compound & symmetry & system & method & computed direct band gap [eV] & expt. \\
\hline
BaF$_5$IPb$_2$(100) surface & P4/nmm, tetragonal & 12.0 Å thin film & hybrid DFT (HSE06) & 4.176 & - \\
RbAlS2 & Ama2 & (110) surface, 5.2 Å film & hybrid DFT (HSE06) & 3.660 & - \\
Ca$_2$CdSb$_2$(100) surface & Cmc2$_1$, orthorhombic & 9.2 Å thin film & PBEsol+D3(BJ) & 0.680 & - \\
Cu$_2$O$_5$Y$_2$(010) surface & C2/m, monoclinic & 7.8 Å thin film & HISS & 0.559 & - \\
Ca2Pb & Pnma & (100) surface, 7.4 Å film & hybrid DFT (HSE06) & 0.481 & bulk Ca2Pb (Pnma): band gap 0.46 eV (temperature dependence of resistivity) \\
BaOSb$_2$Sr$_3$(100) surface & I4mm, tetragonal & 9.9 Å thin film & hybrid DFT (HSE06) & 0.728 & - \\
Ac$_2$H$_4$S$_2$Sr & I4/mmm, tetragonal & - & HSEsol & 2.743 & - \\
Bi$_3$CuO$_6$(110) surface & P2/m, monoclinic & 6.3 Å thin film & hybrid DFT (HSE06) & 1.963 & - \\